[first-order quasi-harmonic phonons in HSE06 (with r²SCAN's k-mesh correction)] lithium triniobate (P2₁/c): HSE06 equilibrium volume at 300 K with phonon contributions = 11.61 Å³ per atom, degree of cancellation of the positive part of the thermal expansion by negative-γ phonon modes at 300 K with the HSE06 hybrid functional = 0.00 % [expt.: volume 11.40 Å³/atom (diffraction)]
[first-order quasi-harmonic phonons in HSE06 (with r²SCAN's k-mesh correction)] Zr3Cu4Si4 (Immm): HSE06 equilibrium volume at 300 K with phonon contributions = 15.10 Å³ per atom, degree of cancellation of the positive part of the thermal expansion by negative-γ phonon modes at 300 K with the HSE06 hybrid functional = 0.00 %
[first-order quasi-harmonic phonons in HSE06 (with r²SCAN's k-mesh correction)] zinc-blende Ge₀.₅Si₀.₅: HSE06 equilibrium volume at 300 K with phonon contributions = 21.51 Å³ per atom, degree of cancellation of the positive part of the thermal expansion by negative-γ phonon modes at 300 K with the HSE06 hybrid functional = 15 %